Calculated properties

Q: What does DFT (PBEsol) give for monoclinic Mn$_5$S$_4$Se (space group Cm) (on the lattice of Cd5S4Se)?
A: The computed bandgap energy is 0.33 eV.

Task: estimate the DFT (PBE) result for monoclinic Sn$_2$STe (space group Cm) (remark: doubtful: so small a gap may close between the k-points).
Answer: computed bandgap energy 0.06 eV

Task: estimate the DFT (PBEsol) result for tetragonal CaPbSn$_2$O$_6$ (space group P4/mmm) (on the lattice of CaPbTi2O6).
Answer: computed bandgap energy 3.26 eV

Q: What does hybrid DFT (HSE06) give for rhombohedral Li$_4$MnCo$_3$O$_8$ (space group R$\bar{3}$m) (-3% biaxial strain in the (0001) plane)?
A: The computed bandgap energy is 0.00 eV.

Q: What does GW (G₀W₀@PBE) give for orthorhombic TiSiO$_4$ (space group Cmmm) (+4.5% uniaxial strain along [001])?
A: The computed bandgap energy is 2.85 eV.

When WO3 (P21/c) is measured, the band gap is 2.6 eV (n-type).
Task: estimate the DFT (PBEsol) result for orthorhombic WO$_3$ (space group Cmcm) (+2.4% uniaxial strain along [001]).
Answer: computed bandgap energy 0.98 eV

Q: What does AM05 give for tetragonal Sr$_2$NbTiO$_6$ (space group P4/mmm) (-1.6% uniaxial strain along [001])?
A: The computed bandgap energy is 0.00 eV.

Task: estimate the GW (G₀W₀@LDA) result for monoclinic HfPtS$_4$ (space group P2/m) (+1.6% biaxial strain in the (100) plane) (remark: doubtful: the step to a band edge, which was taken from another method's bands, may not hold here).
Answer: computed bandgap energy 1.25 eV

Task: estimate the PBE+D2 result for Ge3Si3N8 (space group R-3m).
Answer: computed bandgap energy 1.65 eV

In the lab, SiC (6H, P63mc) shows a band gap of 3.03 eV (300 K).
Task: estimate the DFT (PBE) result for SiC (space group Imm2).
Answer: computed bandgap energy 0.37 eV

Q: What does WC give for trigonal Cd$_2$MgS$_3$ (space group P3m1) (+2.4% biaxial strain in the (0001) plane)?
A: The computed bandgap energy is 1.38 eV.

Q: What does DFT (r2SCAN) give for tetragonal Ag$_3$CuNi$_2$Sn$_2$ (space group P$\bar{4}$m2) (+1.6% biaxial strain in the (001) plane, other dimensions held)?
A: The computed bandgap energy is 0.00 eV.

Q: What does HSE06@PBE give for SnGeSi10 (space group Cm)?
A: The computed bandgap energy is 1.01 eV.

Q: What does DFT (r2SCAN) give for HfMo2N3 (space group P63/mmc)?
A: The computed bandgap energy is 0.00 eV.

When Si0.5Ge0.5 (alloy, amorphous) is measured, the optical gap is 1.43 eV (film, hydrogenated a-Si,Ge:H, about 50 at.% Ge, magnetron sputtered, Tauc plot).
Q: What does DFT (PBEsol) give for orthorhombic SiGe (space group Imm2) (remark: doubtful: the gap is so narrow that the bands may be crossed or inverted)?
A: The computed bandgap energy is 0.05 eV.

When unstrained BiCoO3 (tetragonal perovskite, P4mm) is measured, the band gap is 1.7 eV (powder, soft X-ray emission and absorption).
Q: What does DFT (LDA) give for rhombohedral BiCoO$_3$ (space group R3c) (+2% biaxial strain in the (0001) plane)?
A: The computed bandgap energy is 0.00 eV.